Calculated properties

WC run on CaY2InS in P4/mmm (remark: without LO-TO splitting) finished: highest zone-center phonon = 442 cm⁻¹
DFT-LDA run on Ag2Si in P4/nmm finished: formation energy = 0.22 eV per atom
PET-OMat-S (machine-learned potential) run on HfZr2Ti3Nb3Pd3 in Cmm2 finished: volume = 18.0 Å³ per atom
DFT (PBEsol) run on IrPTe in P213 finished: bulk modulus = 175 GPa
PET-MAD-S 1.6+D3(BJ) (machine-learned potential) run on Sr2SeF2 in I4/mmm finished: lowest optical phonon at the zone centre (negative if imaginary) = 102.3 cm⁻¹, mean lattice thermal conductivity at 300 K = 6.149 W/(m K), lattice thermal conductivity across the c axis at 300 K = 7.402 W/(m K), lattice thermal conductivity along the c axis at 300 K = 3.642 W/(m K), mean lattice thermal conductivity at 300 K with a single isotope of each element = 6.261 W/(m K)
r2SCAN0 run on chalcopyrite copper indium diselenide, -0.8% axial strain in the [110] direction finished: calculated smallest direct gap = 1.595 eV; vs measured: unstrained CuInSe2 (chalcopyrite, I-42d): band gap = 1.02 eV
DFT-LDA run on Pt5CdP in P4/mmm (remark: doubtful: it includes the strain energy of another functional's geometry) finished: formation energy = -0.36 eV per atom
vdW-DF-cx run on Hf2NbIn in P4/mmm finished: volume = 20.3 Å³ per atom
vdW-DF run on VW2MoSi8 in P4/mmm finished: volume = 14.0 Å³ per atom
HSE06 hybrid DFT run on Ir3PtCu4 in P4/mmm, on the lattice of Ir3PtAl4 finished: density of states within about 0.2 eV of the Fermi level = 1.216 states/eV per atom
r2SCAN meta-GGA run on ScAu2Sn in P4/mmm finished: density = 11.83 g/cm³, mean distance to the nearest neighbour = 2.997 Å, lattice constant a = 4.364 Å, lattice constant c = 4.110 Å, mean distance from the Au site to its 12 nearest neighbours = 3.027 Å
SevenNet-l3i5 (machine-learned potential) run on SrAl2SnO6 in R3 finished: formation energy = -2.50 eV per atom
PBEsol+D3 run on Be2SSe in I-42d finished: hole mass (harmonic mean over directions) = 0.558 m_e
DD-r2SCANH run on BaS (barium sulfide) in P63/mmc finished: calculated smallest direct gap = 3.756 eV; vs measured: BaS (phase not stated): smallest direct gap = 3.94 eV (2 K, at X)
AM05 run on KInS2 in P3m1 finished: volume = 26.5 Å³ per atom; vs measured: KInS2 (C2/c): volume = 27.91 Å³/atom (diffraction)
MACE-MPA-0 (machine-learned potential) run on MgScAuCu in F-43m (remark: without LO-TO splitting) finished: highest zone-center phonon = 221 cm⁻¹